First-principles data

[r2SCAN] quaternary Heusler AlCrVTi: direction-averaged CLTE at 300 K (full QHA with r2SCAN) = 9.1 ppm/K, proportion of the positive part of the thermal expansion coefficient α at 300 K cancelled by phonons with Grüneisen parameter γ < 0, from the r2SCAN functional = 0.00 %
[r2SCAN] Cr3V3GeSi (No. 206): direction-averaged CLTE at 300 K (full QHA with r2SCAN) = 7.4 ppm/K, proportion of the positive part of the thermal expansion coefficient α at 300 K cancelled by phonons with Grüneisen parameter γ < 0, from the r2SCAN functional = 0.00 %
[r2SCAN] SnZnCu4 (No. 216): direction-averaged CLTE at 300 K (full QHA with r2SCAN) = 28.0 ppm/K, proportion of the positive part of the thermal expansion coefficient α at 300 K cancelled by phonons with Grüneisen parameter γ < 0, from the r2SCAN functional = 0.00 %
[r2SCAN] BeBO3 (No. 14): direction-averaged CLTE at 300 K (full QHA with r2SCAN) = 1.3 ppm/K, proportion of the positive part of the thermal expansion coefficient α at 300 K cancelled by phonons with Grüneisen parameter γ < 0, from the r2SCAN functional = 67 %, Young's modulus × (r2SCAN average linear CTE at 300 K)² = 0.2 J/(m³ K²)
[r2SCAN] MoAlO4 (No. 12): direction-averaged CLTE at 300 K (full QHA with r2SCAN) = 4.4 ppm/K, proportion of the positive part of the thermal expansion coefficient α at 300 K cancelled by phonons with Grüneisen parameter γ < 0, from the r2SCAN functional = 4 %, r2SCAN lattice thermal conductivity to linear CTE ratio κL/α at 300 K = 6.35 MW/m
[r2SCAN] La2CaBaO2F6 (No. 99): direction-averaged CLTE at 300 K (full QHA with r2SCAN) = 19.0 ppm/K, proportion of the positive part of the thermal expansion coefficient α at 300 K cancelled by phonons with Grüneisen parameter γ < 0, from the r2SCAN functional = 0.00 %, abs(mean αL − 17 × 10⁻⁶/K) at 300 K (r²SCAN) = 0.1 ppm/K
[r2SCAN] Al4Re4W (No. 139): direction-averaged CLTE at 300 K (full QHA with r2SCAN) = 6.3 ppm/K, proportion of the positive part of the thermal expansion coefficient α at 300 K cancelled by phonons with Grüneisen parameter γ < 0, from the r2SCAN functional = 0.00 %
[r2SCAN] zircon VLuO4: direction-averaged CLTE at 300 K (full QHA with r2SCAN) = 3.9 ppm/K, proportion of the positive part of the thermal expansion coefficient α at 300 K cancelled by phonons with Grüneisen parameter γ < 0, from the r2SCAN functional = 24 %, r2SCAN thermoelastic relaxation strength Δ at 300 K = 2.33 parts per thousand; vs observed: linear thermal expansion coefficient = 6.34 10⁻⁶/K (zircon, 298 to 1273 K, average over axes, high-temperature XRD)
[r2SCAN] Ta6Al2O11 (No. 164): direction-averaged CLTE at 300 K (full QHA with r2SCAN) = 4.0 ppm/K, proportion of the positive part of the thermal expansion coefficient α at 300 K cancelled by phonons with Grüneisen parameter γ < 0, from the r2SCAN functional = 2 %, r2SCAN lattice thermal conductivity to linear CTE ratio κL/α at 300 K = 6.62 MW/m
[r2SCAN] Cu2MgHfO4 (P2/m): direction-averaged CLTE at 300 K (full QHA with r2SCAN) = 4.0 ppm/K, proportion of the positive part of the thermal expansion coefficient α at 300 K cancelled by phonons with Grüneisen parameter γ < 0, from the r2SCAN functional = 40 %
[r2SCAN] CoLaTeO6 (No. 182): direction-averaged CLTE at 300 K (full QHA with r2SCAN) = 4.1 ppm/K, proportion of the positive part of the thermal expansion coefficient α at 300 K cancelled by phonons with Grüneisen parameter γ < 0, from the r2SCAN functional = 4 %, r2SCAN lattice thermal conductivity to linear CTE ratio κL/α at 300 K = 3.00 MW/m
[r2SCAN] wurtzite BeTe: direction-averaged CLTE at 300 K (full QHA with r2SCAN) = 8.6 ppm/K, proportion of the positive part of the thermal expansion coefficient α at 300 K cancelled by phonons with Grüneisen parameter γ < 0, from the r2SCAN functional = 1 %; vs observed: BeTe (F-43m): linear thermal expansion coefficient = 7.66 10⁻⁶/K (300 K, handbook value)
[r2SCAN] NiS (Fm-3m): direction-averaged CLTE at 300 K (full QHA with r2SCAN) = 8.1 ppm/K, proportion of the positive part of the thermal expansion coefficient α at 300 K cancelled by phonons with Grüneisen parameter γ < 0, from the r2SCAN functional = 13 %, high-temperature αV·BT (r2SCAN estimate) = 1.06 MPa/K; vs observed: NiS (R3m): linear thermal expansion coefficient = 14.5 10⁻⁶/K (295 K)
[r2SCAN] BeGa2O4 (I-42d): direction-averaged CLTE at 300 K (full QHA with r2SCAN) = 3.0 ppm/K, proportion of the positive part of the thermal expansion coefficient α at 300 K cancelled by phonons with Grüneisen parameter γ < 0, from the r2SCAN functional = 18 %, min. directional CLTE (r2SCAN, 300 K) = 2.8 ppm/K, largest principal value of the r²SCAN thermal expansion tensor at 300 K = 3.2 ppm/K
[r²SCAN+rVV10] KC4 (No. 71): direction-averaged CLTE at 300 K (full QHA with r2SCAN) = 19.0 ppm/K, proportion of the positive part of the thermal expansion coefficient α at 300 K cancelled by phonons with Grüneisen parameter γ < 0, from the r2SCAN functional = 1 %, Young's modulus × (r2SCAN+vdW average linear CTE at 300 K)² = 31.4 J/(m³ K²)
[r²SCAN+rVV10] ZnLi4P2 (No. 9): direction-averaged CLTE at 300 K (full QHA with r2SCAN) = 25.8 ppm/K, proportion of the positive part of the thermal expansion coefficient α at 300 K cancelled by phonons with Grüneisen parameter γ < 0, from the r2SCAN functional = 0.00 %, Young's modulus × (r2SCAN+vdW average linear CTE at 300 K)² = 58.8 J/(m³ K²)